Simulation summary

Calculations on BaRuAs (P4/nmm) with r²SCAN+rVV10 yield a first-neighbor distance r(Ru–As) of 2.43 angstrom and a first-neighbor distance r(Ba–As) of 3.35 angstrom.
Calculations on HfMnIr2 (Fm-3m, #225) with DFT (r2SCAN) yield a DOS(E_F) (with SOC) of 0.18 per eV per atom and a binding energy per atom relative to free atoms (SOC included) of 6.31 eV per atom.
Calculations on La2PdZn3Ge4 (P-4m2, #115) with DFT (r2SCAN) yield an average Bader charge of La of 1.53 e, an average Bader charge of Pd of -0.71 e, an average Bader charge of Zn of 0.04 e and an average Bader charge of Ge of -0.62 e.
Calculations on Gd6MgSi2S14 (P3, #143) with DFT (r2SCAN) yield a magnetization M of 0.00 μ_B/atom.
With r²SCAN+rVV10, we obtain for NaCu3TiTe4 (P-43m, #215) a tellurium electric field gradient (V_zz) of -16.6 ×10²¹ V/m² and an asymmetry parameter η of the Te EFG tensor of 0.00.
Calculations on Gd4Mo4O11 (Pbam, #55) with r²SCAN+U yield a 5d orbital population per Gd atom (occupied states) of 1.2, a DOS-weighted average of E − E_VBM over occupied Gd 5d states of -3.68 eV, a 4f orbital population per Gd atom (occupied states) of 7.1, a DOS-weighted average of E − E_VBM over occupied Gd 4f states of -3.46 eV, a 4d orbital population per Mo atom (occupied states) of 4.3 and a DOS-weighted average of E − E_VBM over occupied Mo 4d states of -3.21 eV.
With DFT (r2SCAN), we obtain for Ba5Hf2N6 (P-1, #2) an elastic modulus c11 of 108 GPa, an elastic modulus c12 of 39.6 GPa, an elastic modulus c13 of 41.2 GPa, an elastic modulus c22 of 118 GPa, an elastic modulus c23 of 42.3 GPa and an elastic modulus c33 of 91.4 GPa.
With DFT (r2SCAN), we obtain for ZrRu4Al3 (P4/mmm) a cell volume per atom of 14.3 Å3/atom.
Calculations on Ba4SnI4 (C2/m) with r²SCAN+rVV10 yield a conduction-band effective mass of 0.44 m_0.
Calculations on the 119Sn Mössbauer effect in K2InSn2Cl7 (Imm2, #44) with r²SCAN+rVV10 yield a Sn isomer shift δ (vs. CaSnO3 or SnO2) of 3.85 mm/s, a quadrupole splitting ΔE_Q of Sn of 1.16 mm/s, a tin electric field gradient (V_zz) of -13.9 ×10²¹ V/m² and an asymmetry parameter η of the Sn EFG tensor of 0.06.
Calculations on Y3ScRh (C2/m) with DFT (r2SCAN) yield a 4d orbital population per Y atom (occupied states) of 2.0, an occupied Y 4d band centre relative to E_F of -1.41 eV, a 3d orbital population per Sc atom (occupied states) of 1.7, an occupied Sc 3d band centre relative to E_F of -1.41 eV, a 4d orbital population per Rh atom (occupied states) of 8.4 and an occupied Rh 4d band centre relative to E_F of -3.12 eV.
Calculations on Sr2CaSbN (P4/mmm, #123) with r²SCAN+rVV10 yield a bulk elastic modulus of 55 GPa.
With r²SCAN+U, we obtain for RbNa2CrO4 (I-42m, #121) a rubidium electric field gradient (V_zz) of -1.95 ×10²¹ V/m², an asymmetry parameter η of the Rb EFG tensor of 0.00, a Rb NQCC (absolute value) of 6.29 MHz, a Rb NQR frequency ν_NQR (highest line) of 3.14 MHz, a sodium electric field gradient (V_zz) of 1.94 ×10²¹ V/m² and an asymmetry parameter η of the Na EFG tensor of 0.00.
Calculations on KPb2UBr8 (P2/m, #10) with hybrid DFT (HSE06) yield a maximum absolute site-projected moment within U spheres of 2.78 μ_B.
With r²SCAN+rVV10, we obtain for Hg3S2ICl (C2/m, #12) a computed smallest direct gap of 1.80 eV and a computed band gap including spin-orbit coupling of 1.54 eV.
Calculations on cubic Cr3B7O13Br with r²SCAN+U yield a cell volume per atom of 9.3 Å3/atom. Measurements on it find a volume of 9.30 Å³/atom (diffraction).